r2SCAN+U+rVV10 gives Cl6Fe2Ni in P21, no. 4 a formation energy from the elements of -1.16 eV/atom.
r2SCAN+rVV10 gives MoSe3 in P2 a formation energy from the elements of -0.52 eV/atom.
r2SCAN+rVV10 predicts that CSn in R-3m, no. 166 has a formation energy from the elements of 0.77 eV/atom.
r²SCAN predicts that BaIr5B3 in P4/nbm has a formation energy from the elements of -0.14 eV/atom.
r²SCAN gives Cu2O5Y2 in I41/amd, no. 141 a formation energy from the elements of -2.22 eV/atom. In experiments on Cu2O5Y2 (Pna21), the formation enthalpy is -2210 kJ/mol (powder, 298.15 K).
r²SCAN predicts that MgMnTa2 in P4/nmm, no. 129 has a formation energy from the elements of -0.04 eV/atom.
r²SCAN gives CNb2S4Sr3 in Cmmm, no. 65 a formation energy from the elements of -1.38 eV/atom.
r²SCAN gives Ag2Cu(SO4)F2 in Cm a formation energy from the elements of -1.20 eV/atom.
r2SCAN+rVV10 predicts that LaLuTe3 in Pnma, no. 62 has a formation energy from the elements of -1.69 eV/atom.
r²SCAN gives Au2O5PtZr in Pmn21, no. 31 a formation energy from the elements of -1.41 eV/atom.
r²SCAN gives CrMoTi2 in Pmma, no. 51 a formation energy from the elements of -0.02 eV/atom.
HSEsol predicts that BiBr6Fr2Na in Fm-3m, no. 225 has a formation energy from the elements of -1.46 eV/atom.
r2SCAN+rVV10 gives AgMg4Sb3 in R3m, no. 160 a formation energy from the elements of -0.37 eV/atom.
HSE predicts that MoO4Sb in I41md, no. 109 has a formation energy from the elements of -1.52 eV/atom.
r²SCAN predicts that Be2O4Si in I-42d, no. 122 has a formation energy from the elements of -2.94 eV/atom. As measured, Be2O4Si (R-3) has a formation enthalpy of -3.1823 eV/atom (298.15 K).
r2SCAN+rVV10 predicts that SeTe2V3 in R-3m, no. 166 has a formation energy from the elements of -0.71 eV/atom.
r²SCAN gives Co3Al4 in R-3m a formation energy from the elements of -0.40 eV/atom.
r²SCAN predicts that CoLiPb8Pd8Zr8 in P-42m, no. 111 has a formation energy from the elements of -0.54 eV/atom.
HSE gives Al3Ba2La4O18Ti2W in P-3, no. 147 a formation energy from the elements of -3.17 eV/atom.
r²SCAN predicts that In3Al2N5 in R3m has a formation energy from the elements of -0.59 eV/atom.
r²SCAN predicts that Ni8Si2V in Immm, no. 71 has a formation energy from the elements of -0.36 eV/atom.
r²SCAN gives SnV2 in I4/mmm, no. 139 a formation energy from the elements of -0.01 eV/atom.
r2SCAN+rVV10 gives CoSb2TiZn in Pm, no. 6 a formation energy from the elements of -0.37 eV/atom.
r²SCAN gives MoNi3Ti4 in Pmma, no. 51 a formation energy from the elements of -0.30 eV/atom.